Calculated properties

We ran B3LYP on wurtzite-derived ZnSiN2 (geometry optimized with r2SCAN) and found that its computed band gap is 5.33 eV.

We ran RPBE on Heusler Pd2TiIn and found that its formation energy is -0.55 eV per atom.

We ran revTPSS on NaH [Fm-3m] and found that its formation energy is -0.28 eV per atom. In the lab, it shows a formation enthalpy of -13.7 kcal/mol, or -0.297 eV/atom (rock-salt, 298 K).

We ran PBE on beta-SrCN2 and found that its volume is 17.5 Å³ per atom. In experiments on it, the volume is 17.12 Å³/atom (293 K, diffraction).

When zircon-type HoPO4 is calculated with HSE06+D3 (remark: the highest polar mode's), the TO phonon at Γ is 1094 cm⁻¹.

When cubic KNbO3 [Pm-3m] is calculated with optB86b-vdW, the formation energy is -2.73 eV per atom. Experimentally, KNbO3 (orthorhombic perovskite, Amm2) has a formation enthalpy of -1336 kJ/mol (powder, 298 K, oxide melt solution calorimetry with thermochemical cycle).

We ran revPBE+D3 on CuInTe2 [I-42d] and found that its isotropic shear modulus is 19.2 GPa, its isotropic Young's modulus is 51.2 GPa, its isotropic Poisson's ratio is 0.333, its elastic constant C11 is 66.6 GPa, its elastic constant C12 is 44.1 GPa and its elastic constant C13 is 43.3 GPa. Experimentally, CuInTe2 (I-42d) has a Young's modulus of 64 GPa (chalcopyrite, ultrasound) and a Poisson's ratio of 0.313.

When NaAsSe2 [Pbca] (on the r2SCAN+rVV10 structure) is calculated with LC-ωPBE, the computed band gap is 5.89 eV. Experiment gives NaAsSe2 (gamma, monoclinic Pc) a band gap of 1.87 eV (powder, 300 K, diffuse reflectance).

We ran rev-vdW-DF2 on half-Heusler ZrNiSn [F-43m] and found that its bulk modulus is 128 GPa.

When fluorite-type LuH2 [Fm-3m] is calculated with r2SCAN, the cohesive energy is 3.76 eV per atom.

We ran B3LYP on RbAuCl4 [C2/c] and found that its volume is 34.0 Å³ per atom. When RbAuCl4 (C2/c) is measured, the volume is 29.33 Å³/atom (diffraction).

We ran SCAN on rock-salt CrN and found that its volume is 8.9 Å³ per atom. As measured, CrN (Fm-3m) has a volume of 8.92 Å³/atom (diffraction).